First-principles data

SCAN run on AlB2-type TbB2 finished: length of lattice vector a = 3.284 Å, unit-cell parameter c = 3.888 Å; vs experiment: a = 3.28, c = 3.86 Å (hexagonal)
BLYP run on Heusler Ni2MnSn (space group Fm-3m) finished: volume per atom = 14.6 Å³/atom; vs experiment: volume 13.85 Å³/atom (diffraction)
RPBE run on CaZn2 (space group No. 74) finished: formation enthalpy = -0.29 eV atom⁻¹; vs experiment: formation enthalpy -22.5 kcal/mol (298 K)
rev-vdW-DF2 run on chrysoberyl (BeAl2O4) finished: C33 = 497 GPa, C44 = 139 GPa, C66 = 138 GPa
G0W0@r2SCAN, plus r2SCAN's shift by spin-orbit coupling run on Ga2Sn2S5 (space group Pna21), on the r2SCAN structure finished: calculated Eg^dir = 2.67 eV
HSEsol run on VCl3 (space group No. 148) finished: spin magnetic moment of V = 1.73 μ_B
BEEF-vdW run on pyrite-type NiS2 (space group No. 205) finished: incompressibility = 81 GPa; vs experiment: bulk modulus 109 GPa (vaesite, linear P-V fit to 4 GPa, static compression)
r²SCAN run on defect chalcopyrite ZnGa2Se4 finished: energy required to separate the solid into free neutral atoms = 3.24 eV atom⁻¹
HSE06, corrected for spin-orbit coupling run on AuI (space group No. 138) finished: calculated Eg^dir = 3.36 eV
PBEsol run on delafossite CoPdO2 (space group R-3m) finished: C33 = 574 GPa, C44 = 61.5 GPa, C66 = 100 GPa
BEEF-vdW run on Ag2WO4 (space group No. 34) finished: formation enthalpy = -1.29 eV atom⁻¹; vs experiment: Ag2WO4 (phase not stated): formation enthalpy -221.2 kcal/mol, or -1.37 eV/atom (298 K)
r²SCAN run on A15 Mo3Al (space group No. 223) finished: volume per atom = 15.2 Å³/atom